First-principles data

| compound | space group | system | method | remark | result | experiment |
|---|---|---|---|---|---|---|
| Ba₃IrO₆ | R3̄ | - | DFT-r2SCAN | - | calculated density 6.57 g/cm³; cohesive energy per atom 5.24 eV/atom | - |
| Hf₃O | R3̄c | - | DFT-PBEsol | - | E_form -1.41 eV/atom | - |
| ZnGaN2 | P3m1 | - | DFT-r2SCAN | - | calculated density 5.52 g/cm³; energy relative to the most stable decomposition products 57 meV per atom; cohesive energy per atom 3.76 eV/atom; electronic DOS g(EF) 0.05 per eV per atom | - |
| LaYCo₂Ru₂ | P4̄m2 | (211) slab | DFT-PBEsol | - | surface energy per unit area 1.73 J/m^2 | - |
| CoPb | P4/nmm | - | DFT-r2SCAN | the magnetic order is undecided | net magnetization 0.90 μB/atom | - |
| Cr₄InGaC₂ | P6̄m2 | double counting: fixed, bands: pbesol, kelvin: 600 | PBEsol+DMFT at 600 K with a fixed double counting, paramagnetic | - | DMFT-calculated electronic gap of the paramagnet 0.0 eV; mass renormalisation factor within DMFT 1.80; DMFT-calculated electronic heat capacity coefficient per f.u. 38.8 mJ/(mol K²); maximum single-axis long-lived local moment of the paramagnetic phase from DMFT 0.88 μ_B; largest DMFT instantaneous local moment m_inst along the spin quantisation axis 2.18 μ_B | - |
| LiGaGe₃ | Pmc2₁ | - | DFT-r2SCAN | - | E_form -0.14 eV/atom | - |
| Na₃Mn₂P₃ | P2₁ | - | DFT-r2SCAN | - | energy change from FM to the most stable non-FM ordering -545 meV per magnetic atom | - |
| VCr₂P₃ | Pnma | no spin | DFT-r2SCAN | - | cell volume per atom 12.4 A^3/atom | - |
| Ti₄FeCo | F4̄3m | - | DFT-r2SCAN | - | shear modulus G 51 GPa; Young's modulus of elasticity 135 GPa | - |
| simple hexagonal tin | - | - | r2SCAN+rVV10 | - | cell volume per atom 27.0 A^3/atom | Sn (I41/amd): volume = 27.05 Å³/atom (diffraction) |
| AlVO3 | R3c | - | r2SCAN+U | - | cell volume per atom 9.3 A^3/atom | - |
| Ir₂Si₃ | Pmn2₁ | - | DFT-r2SCAN | - | cell volume per atom 14.8 A^3/atom | - |
| Sc₆V₆C₂NH | Ima2 | double counting: fixed, bands: pbesol, kelvin: 600 | PBEsol+DMFT at 600 K with a fixed double counting, paramagnetic | - | DMFT-calculated electronic gap of the paramagnet 0.0 eV; maximum single-axis long-lived local moment of the paramagnetic phase from DMFT 1.90 μ_B; largest DMFT instantaneous local moment m_inst along the spin quantisation axis 2.58 μ_B | - |
| TiMnH | P4/nmm | (001) slab | DFT-r2SCAN | - | vacuum work function 3.67 eV | - |
| La₂TbTiO₆ | Pmc2₁ | - | r2SCAN+U | - | E_form -3.69 eV/atom | - |